First-principles data

1. Ru2CuAl6 (C2/c), -1.5% uniaxial strain along [010]: hybrid DFT (HSE06) theoretical band gap 0.0 eV
2. MgZrIrIn (F-43m): optB86b-vdW (remark: without LO-TO splitting) highest zone-center phonon frequency 290 cm⁻¹
3. Ca3Cu2Be2P4 (P-3m1): DFT (PBEsol) (remark: without LO-TO splitting) highest zone-center phonon frequency 521 cm⁻¹
4. ordered Mg0.5Cd0.25Zn0.25Te (No. 6): DFT (r2SCAN) mean electron effective mass 0.14 electron masses
5. Ti6CSe2 (No. 12), biaxially strained by -3.6% in the (001) plane, cell otherwise fixed: DFT-LDA density of states within about 0.2 eV of the Fermi level 0.640 states/eV per atom
6. FePd8 (No. 139), FM: DFT (r2SCAN) volume 15 Å³ per atom
7. Pt3Ag5 (No. 65): DFT (PBEsol) density of states within about 0.2 eV of the Fermi level 0.482 states/eV per atom, shear modulus (Hill average) 46.38 GPa, Young's modulus (Hill average) 127.5 GPa, Poisson's ratio (Hill average) 0.375, longitudinal speed of sound in a polycrystal 3.976 km/s, transverse speed of sound in a polycrystal 1.777 km/s
8. Ta6Bi2P (No. 189): DFT (r2SCAN) formation energy 0.1 eV per atom
9. dhcp cobalt metal, non-spin-polarized: DFT (PBEsol) volume 10 Å³ per atom [experiment: Co (Fm-3m): volume = 11.17 Å³/atom (diffraction)]
10. Na2IrBr6 (No. 225): DFT-LDA density of states within about 0.2 eV of the Fermi level 0.777 states/eV per atom
11. NaAc2OsSe6 (No. 225): DFT-LDA (remark: doubtful: it includes the strain energy of another functional's geometry) formation energy -0.9 eV per atom
12. Ru2PtAl3 (P4/mmm): SevenNet-l3i5 (machine-learned potential) (remark: without LO-TO splitting) highest zone-center phonon frequency 391 cm⁻¹
13. Ti2Ru2CoCuAl2 (I-4): SOGGA formation energy -0.6 eV per atom
14. ZrTiPd2Si2 (R3m): OFR2 formation energy -0.7 eV per atom
15. C15 ScIr2: DFT (r2SCAN) Poisson's ratio (Hill average) 0.305, longitudinal speed of sound in a polycrystal 5.157 km/s, transverse speed of sound in a polycrystal 2.733 km/s, elastic Debye temperature 355.8 K
16. xenon (No. 225): rVV10 volume 54 Å³ per atom
17. ordered HfS0.5Se1.25Te0.25 (No. 156): r²SCAN+D3(BJ) volume 25 Å³ per atom
18. SrMg5Sn2O (No. 8): hybrid DFT (HSE06) density of states within about 0.2 eV of the Fermi level 0.171 states/eV per atom
19. Np2Te5 (P42/nmc), +0.5% uniaxial strain along [110]: hybrid DFT (HSE06) theoretical band gap 0.0 eV
20. Co2AlPb2 (P-3m1): DFT (r2SCAN) elastic constant C33 45.41 GPa, elastic constant C44 1.25 GPa, Poisson's ratio (Hill average) 0.379
21. Zn3SSeTe (No. 44): DFT (PBEsol) theoretical smallest direct gap 1.048 eV
22. CsIrF6 (No. 166): DFT (r2SCAN) (remark: doubtful: the average over energy may be far from the value at the Fermi level itself, and can even change the other way) density of states within about 0.2 eV of the Fermi level 0.981 states/eV per atom
23. Zn7STe6 (No. 119): mBEEF (remark: doubtful: it includes the strain energy of another functional's geometry) formation energy -0.5 eV per atom
24. Zn3SbI3 (No. 6): hybrid DFT (HSE06) theoretical band gap 1.8 eV
25. aluminium nitride (No. 225), +1.5% uniaxial deformation along [001]: hybrid DFT (HSE06) volume 8 Å³ per atom [experiment: unstrained AlN (P63mc): volume = 10.43 Å³/atom (diffraction)]
26. B2Sb3N4P (I-4m2): DFT (PBEsol) density of states within about 0.2 eV of the Fermi level 0.329 states/eV per atom
27. Sb2GaP3 (No. 71): DFT (PBEsol) volume 20 Å³ per atom
28. KGaOTe (Pmm2): DFT (r2SCAN) formation energy -1.1 eV per atom
29. FeV2Si2 (No. 127): PBEsol+SOC net magnetic moment 0.3 μB per atom
30. Ga5N4Sb (No. 160), (0001)-plane biaxial strain: +1%: r²SCAN+rVV10 density of states within about 0.2 eV of the Fermi level 0.123 states/eV per atom, energy relative to the unstrained cell 2.836 meV/atom, mean in-plane stress, positive in tension 3.232 GPa
31. scandium monoantimonide (No. 123): hybrid DFT (HSE06) (remark: doubtful: it relaxed to a cell whose proportions differ from the given one's by over 8%) density of states within about 0.2 eV of the Fermi level 0.617 states/eV per atom, mean Fermi velocity 3.826 10⁵ m/s
32. Al7P2As3Bi2 (No. 160): DFT (PBEsol) formation energy -0.2 eV per atom